DFT results

Pt4Ge (Cmmm) was studied in DFT-r2SCAN, where its volumetric mass density equals 17.60 g/cm³, its ΔE vs. competing phases equals 17 meV atom⁻¹, its E_coh per atom equals 5.56 eV atom⁻¹ and its DOS(EF) equals 0.47 per eV per atom. Within DFT-r2SCAN, Co1 Ir1 Ni2 Os1 Pt3 Rh2 (P4mm) is found to have a formation enthalpy of -0.07 eV atom⁻¹. Within r2SCAN+rVV10, alpha-Bi₂Ti₄O₁₁(100) is found to have a semilocal electron affinity χ = E_vac − EC of 3.86 eV and a semilocal IP of 6.40 eV. C2 K2 Pd1 (P3̄m1) was studied in DFT-r2SCAN, where its calculated band gap equals 1.58 eV. Experimentally, it has an optical gap of 2.55 eV (at the absorption edge's inflection point, at an unstated temperature, by diffuse reflectance, on a powder).